{"compound": "ordered Mg0.2Hg0.4Zn0.4Se", "space_group": "I-4m2", "system": "calcium at the magnesium position, 1/5 substitution", "method": "HSE06", "calculated widest DOS gap near the Fermi level EF [eV]": 1.343, "calculated energy gap between occupied and unoccupied states [eV]": 1.343}
{"compound": "Cu2MnSiS4", "space_group": "I-42m", "system": "aluminum at the silicon position, 1/5 substitution", "method": "HSE06", "calculated widest DOS gap near the Fermi level EF [eV]": 2.328, "calculated energy gap between occupied and unoccupied states [eV]": 0.000, "total magnetization of the cell [μB]": 24, "maximum local spin moment [μB]": 4.460}
{"compound": "In7GaSe5S3", "space_group": "P3m1", "method": "evGW@r2SCAN", "calculated widest DOS gap near the Fermi level EF [eV]": 1.505, "calculated energy gap between occupied and unoccupied states [eV]": 1.505}
{"compound": "CsBe2I5", "space_group": "C2", "method": "DD-r2SCANH", "calculated widest DOS gap near the Fermi level EF [eV]": 5.997, "calculated energy gap between occupied and unoccupied states [eV]": 5.997}
{"compound": "Te2SeO7", "system": "bismuth at the tellurium position in a sheet, 1/8 substitution", "method": "mBEEF", "calculated widest DOS gap near the Fermi level EF [eV]": 2.958, "calculated energy gap between occupied and unoccupied states [eV]": 0.467}
{"compound": "CuZnGaSe3", "space_group": "Cm", "system": "cadmium at the zinc position, 1/6 substitution", "method": "r²SCAN", "calculated widest DOS gap near the Fermi level EF [eV]": 0.372, "calculated energy gap between occupied and unoccupied states [eV]": 0.372}
{"compound": "ScCr2AlS6", "space_group": "R3", "method": "TPSSh", "calculated widest DOS gap near the Fermi level EF [eV]": 1.454, "calculated energy gap between occupied and unoccupied states [eV]": 1.454, "maximum local spin moment [μB]": 3.000}
{"compound": "Bi6WO12", "space_group": "R-3", "method": "RS-DDH", "calculated widest DOS gap near the Fermi level EF [eV]": 3.592, "calculated energy gap between occupied and unoccupied states [eV]": 3.592}
{"compound": "ordered ZnS0.25Se0.75", "space_group": "P-43m", "system": "neutral vacant sulfur site, periodic cell with 32 atoms", "method": "r²SCAN", "calculated widest DOS gap near the Fermi level EF [eV]": 2.308, "calculated energy gap between occupied and unoccupied states [eV]": 2.308}
{"compound": "Na2CdSnO4", "space_group": "P2/m", "system": "neutral sodium on the tin site, periodic cell with 32 atoms", "method": "DD-r2SCANH", "calculated widest DOS gap near the Fermi level EF [eV]": 1.902, "calculated energy gap between occupied and unoccupied states [eV]": 0.000, "total magnetization of the cell [μB]": 3, "maximum local spin moment [μB]": 0.720}
{"compound": "Ba3In2O6", "space_group": "I4/mmm", "method": "HSE06", "calculated widest DOS gap near the Fermi level EF [eV]": 2.145, "calculated energy gap between occupied and unoccupied states [eV]": 2.145, "experiment": "band gap = 2.8 eV (tetragonal, powder)"}
{"compound": "Mg2CdZn3Te6", "space_group": "P1", "method": "r2SCAN+rVV10", "calculated widest DOS gap near the Fermi level EF [eV]": 1.901, "calculated energy gap between occupied and unoccupied states [eV]": 1.901}
{"compound": "strontium aluminum niobate", "space_group": "I4/m", "system": "neutral vacant oxygen site (site 1 of 2), periodic cell with 40 atoms", "method": "r²SCAN", "remark": "doubtful", "calculated widest DOS gap near the Fermi level EF [eV]": 2.767, "calculated energy gap between occupied and unoccupied states [eV]": 0.643}
{"compound": "ordered CdS0.25Se0.75", "space_group": "Pm", "method": "TPSS", "calculated widest DOS gap near the Fermi level EF [eV]": 0.883, "calculated energy gap between occupied and unoccupied states [eV]": 0.883}
{"compound": "HfGeSiN4", "space_group": "Cm", "method": "DD-r2SCANH", "calculated widest DOS gap near the Fermi level EF [eV]": 3.305, "calculated energy gap between occupied and unoccupied states [eV]": 3.305}
{"compound": "GaAl7N7As", "space_group": "Pm", "method": "HSE06", "remark": "doubtful", "calculated widest DOS gap near the Fermi level EF [eV]": 0.649}
{"compound": "indium niobate", "space_group": "P2/c", "method": "HSE06", "calculated widest DOS gap near the Fermi level EF [eV]": 4.815, "calculated energy gap between occupied and unoccupied states [eV]": 4.815}
{"compound": "BaGa4O7", "space_group": "Pmn21", "method": "evGW0@r2SCAN", "calculated widest DOS gap near the Fermi level EF [eV]": 5.267, "calculated energy gap between occupied and unoccupied states [eV]": 5.267}
{"compound": "tavorite LiFeSO4F", "space_group": "P-1", "system": "neutral Li vacancy, 32-atom cell", "method": "HISS", "remark": "doubtful", "calculated widest DOS gap near the Fermi level EF [eV]": 3.288}
{"compound": "Hg2Zn5Se2Te5", "space_group": "P1", "system": "neutral interstitial mercury, periodic cell with 28 atoms", "method": "SCAN+rVV10", "calculated widest DOS gap near the Fermi level EF [eV]": 0.529, "calculated energy gap between occupied and unoccupied states [eV]": 0.529}
{"compound": "BaCaGeS4", "space_group": "P21/m", "system": "chlorine at the sulfur position (site 1 of 3), 1/16 substitution", "method": "HISS", "calculated widest DOS gap near the Fermi level EF [eV]": 1.750, "calculated energy gap between occupied and unoccupied states [eV]": 1.750, "total magnetization of the cell [μB]": 1, "maximum local spin moment [μB]": 0.226}
{"compound": "MgZn3W4O16", "space_group": "P2", "method": "HSE06", "calculated widest DOS gap near the Fermi level EF [eV]": 4.493, "calculated energy gap between occupied and unoccupied states [eV]": 4.493}
{"compound": "ordered Cd0.25Zn0.75Te", "space_group": "P1", "method": "GW (G0W0@r2SCAN)", "calculated widest DOS gap near the Fermi level EF [eV]": 1.992, "calculated energy gap between occupied and unoccupied states [eV]": 1.992}
{"compound": "Ba2ZnO3", "space_group": "C2/c", "system": "iron at the zinc position, 1/4 substitution", "method": "HSE06", "calculated widest DOS gap near the Fermi level EF [eV]": 2.505, "calculated energy gap between occupied and unoccupied states [eV]": 2.505, "total magnetization of the cell [μB]": 4, "maximum local spin moment [μB]": 3.386}